ScNbO4 in I-4m2 / DFT-HSE06 / calculated Eg^dir 3.79 eV / D_calc 4.28 g/cm^3 / ΔE vs. competing phases 24 meV per atom [lab value: ScNbO4 (P2/c): optical gap 4.8 eV (from a fit with excitons, not a Tauc plot, at room temperature, by diffuse reflectance, on a powder)]
Al1 Na1 Sn3 in #62 / HSE06+D3 / calculated Eg^dir 0.33 eV / D_calc 4.98 g/cm^3 / ΔE vs. competing phases 35 meV per atom
Ca2BiVO6 in Cmc21 / DFT-HSE06 / calculated Eg^dir 4.21 eV
CaFe2O4-type CaCo2O4 / DFT-HSE06 / calculated Eg^dir 3.55 eV
InS in P-3m1 / DFT-HSE06 / calculated Eg^dir 1.54 eV / calculated band gap including spin-orbit coupling 1.54 eV [lab value: InS (orthorhombic, Pnnm): smallest direct gap 2.58 eV (single crystal, 10 K, optical absorption), band gap 2.11 eV (single crystal, 10 K, optical absorption)]
Ge1 Ru2 Si1 in #4 / DFT-HSE06 / calculated Eg^dir 0.75 eV [lab value: RuSi0.5Ge0.5 (alloy, P213): band gap 0.2 eV (electrical transport)]
Al6 O12 Te1 in #163 / DFT-HSE06 / calculated Eg^dir 5.06 eV / calculated band gap including spin-orbit coupling 5.06 eV / D_calc 4.76 g/cm^3 / ΔE vs. competing phases 54 meV per atom
In2 Li2 Nb1 Rh2 Ta1 in #122 / HSEsol / calculated Eg^dir 1.32 eV / D_calc 9.92 g/cm^3 / ΔE vs. competing phases 11 meV per atom
Ga12 N14 O2 Zn5 in #6 / DFT-HSE06 / calculated Eg^dir 1.90 eV
Tl3PbZrTe4I in C2/c / DFT-HSE06 / calculated Eg^dir 1.20 eV / calculated band gap including spin-orbit coupling 0.52 eV
Bi2 Ru1 Te4 in #166 / DFT-HSE06 / calculated Eg^dir 0.74 eV
Li1 N1 O3 in #167 / DFT-HSE06 / calculated Eg^dir 5.48 eV
As2 Be8 Ge1 Se7 Si2 in #25 / DFT-HSE06 / calculated Eg^dir 1.69 eV
Sb2 Zn1 in #92 / DFT-HSE06 / calculated Eg^dir 1.38 eV
alpha-quartz GeO2 in #152 / DFT-HSE06 / calculated Eg^dir 5.53 eV [lab value: band gap 6.6 eV (hexagonal, quartz type)]
CaHf6TiCo6PtSb7As in R3m / DFT-HSE06 / calculated Eg^dir 1.44 eV
Ba2 Li3 N4 Nb1 in #58 / DFT-HSE06 / calculated Eg^dir 2.27 eV / calculated band gap including spin-orbit coupling 2.27 eV / D_calc 4.18 g/cm^3 / ΔE vs. competing phases 115 meV per atom
S2 Si1 in #137 / DFT-HSE06 / calculated Eg^dir 2.96 eV
Be1 Se4 Zn3 in #121 / DFT-HSE06 / calculated Eg^dir 2.98 eV
Au1 Hg2 O4 P1 in #55 / DFT-HSE06 / calculated Eg^dir 2.03 eV / calculated band gap including spin-orbit coupling 2.03 eV
Ni1 O9 Ti3 Zn2 in #147 / DFT-HSE06 / calculated Eg^dir 4.42 eV
Fe1 Te1 in #119 / DFT-HSE06 / calculated Eg^dir 2.48 eV
Rb3PO4 in Pnma / DFT-HSE06 / calculated Eg^dir 5.42 eV
Pt3SnO8 in P21/c / r2SCANh / calculated Eg^dir 1.78 eV / D_calc 10.52 g/cm^3 / ΔE vs. competing phases 9 meV per atom
Ag2 Na1 S3 Se1 Ta1 in #31 / DFT-HSE06 / calculated Eg^dir 2.78 eV
K2 Se2 in #189 / DFT-HSE06 / calculated Eg^dir 2.23 eV / calculated band gap including spin-orbit coupling 1.55 eV
Br2 Cs1 Ga1 S1 in #2 / DFT-HSE06 / calculated Eg^dir 4.37 eV / calculated band gap including spin-orbit coupling 4.37 eV / D_calc 3.29 g/cm^3 / ΔE vs. competing phases 10 meV per atom
Al1 K1 Mg1 P2 in #10 / DFT-HSE06 / calculated Eg^dir 2.15 eV / D_calc 2.17 g/cm^3 / ΔE vs. competing phases 10 meV per atom
K2Ba6Cd7Sn9Ge30 in R3 / DFT-HSE06 / calculated Eg^dir 0.69 eV
Cl2 O1 Sr2 in #72 / DFT-HSE06 / calculated Eg^dir 5.01 eV
Hf1 Se3 Sn1 in #62 / DFT-HSE06 / calculated Eg^dir 1.35 eV
LiMgScWN4 in Pc / DFT-HSE06 / calculated Eg^dir 3.61 eV / calculated band gap including spin-orbit coupling 3.22 eV